Calculated properties

Compound  Space group  System  Method  Remark  Result  experiment
AlSiCN  #156  -  HSE06  -  formation enthalpy -0.9 eV per atom  -
AlB2-type ScB₂  -  -  r²SCAN  -  elongation of the crystal's equilibrium form 1.02; flatness of the Wulff polyhedron 1; Wulff-shape surface energy Σγ_hkl A_hkl/ΣA_hkl 2.53 J/m^2; formation energy E_f of 5 nm NPs -0.696 eV per atom; degree of sphericity of the equilibrium crystal habit 0.92; A({0001})/A_total from the Wulff construction 0.0 %  -
HfAg₃Te₄  #215  -  r²SCAN  -  formation enthalpy -0.4 eV per atom  -
Bi₂TbO₄Cl  #123  -  r²SCAN+D4  -  formation enthalpy -2.3 eV per atom  -
ZnKPO₄  #33  -  HSE06  -  calculated smallest valence-to-conduction band separation at the same k-point 6.12 eV  -
CoIn8  P-62m  -  r²SCAN  the magnetic order is undecided  net spin moment 0.0 μB/atom  -
BiScCa  #129  -  r²SCAN  -  surface energy of the most stable facet and termination 0.42 J/m^2; electron work function for the energetically most favorable surface orientation and termination 2.22 eV  -
Fe₂Sr₃O₅  #71  -  r²SCAN+rVV10  -  mass density 5.29 g/cc; E_compound − E_competing phases 51 meV/atom; cohesive energy (E_coh) 5.44 eV per atom  -
Er₂CI₂  #164  -  r²SCAN+D4  4f levels left out  calculated band gap 0.7 eV  -
PtBaAs₂  #63  -  r²SCAN  -  bulk modulus 79 GPa  -
ScZnTlS₃  #63  -  r²SCAN+rVV10  -  net spin moment 0.0 μB/atom  -
AlIn₃P₄  #215  interstitial calcium  a hydrogen-like model (on r²SCAN's band mass)  a hydrogen-like estimate  depth of the donor charge transition level from the CBM 0.02 eV; depth of the defect's deepest level from the nearer band edge 0.06 eV  -
LiLuF4  I41/a  -  r²SCAN  -  formation enthalpy -4.0 eV per atom  -
NZP-type KZr₂As₃O₁₂  -  -  r²SCAN+rVV10  -  formation enthalpy -2.3 eV per atom  -
Sr₃SbBO₃  #194  -  r²SCANh  -  formation enthalpy -2.6 eV per atom  -
AgSi₂P₃  #9  -  r²SCAN+rVV10  -  V/N 19 Å³ per atom  -
RuMnBa₂O₆  #12  -  r²SCAN  -  V/N 13 Å³ per atom  -
Ti₇ZrN₈  #225  -  r²SCAN  -  V/N 10 Å³ per atom  -
La₂CCl  #166  -  r²SCAN  -  V/N 24 Å³ per atom  volume = 23.54 Å³/atom (diffraction)
Al₅AgO₈  #216  -  r²SCAN+rVV10  -  bulk modulus 204 GPa  -
Ni₃MnGe₂(10-14) slab  #194  -  r²SCAN  -  surface energy γ 1.3 J/m^2  -
La₂PbTe₄(100) slab  #122  -  the study of adsorption in HSE06+D4 (starting from r²SCAN's structures)  -  E_ads(H) from HSE06+D4 0.97 eV  -
Th₂C  #227  -  r²SCAN  -  formation enthalpy -0.3 eV per atom  -
GaNi₇Si₁₆(100) slab  #225  NM calculation  r²SCAN  -  work function 4.9 eV  -